DFT results

| crystal | symmetry | system | experiment | method | result |
|---|---|---|---|---|---|
| Hf2NbTi2C5 | Imm2 | +1% biaxial strain in the (001) plane | - | r²SCAN | mean atomic volume 11.5 A^3/atom |
| AgSnF6 | P-1 | -1.5% biaxial strain in the (001) plane | AgSnF6 (P-1): a = 5.204, b = 5.253, c = 5.632 Å (powder, on the paper's own axes) | LDA | cell parameter a 4.815 Å; b lattice parameter 4.935 Å; c 5.624 Å; ρ 5.373 g cm⁻³; mean NN distance 1.985 Å; shortest Ag–neighbor distance in the first coordination shell 2.075 Å |
| TaNbSe8 | P422 | biaxially strained by -1.5% in the (001) plane | - | GGA-PBE | lattice strain perpendicular to the (001) planes 0.348 % |
| fully lithiated graphite (LiC6) | - | biaxially strained by +3% in the (0001) plane | - | WC | DOS within ~0.2 eV of E_F 0.169 states/eV per atom; E_strained − E_unstrained 47.97 meV per atom; mean in-plane stress (negative in compression) 27.40 GPa |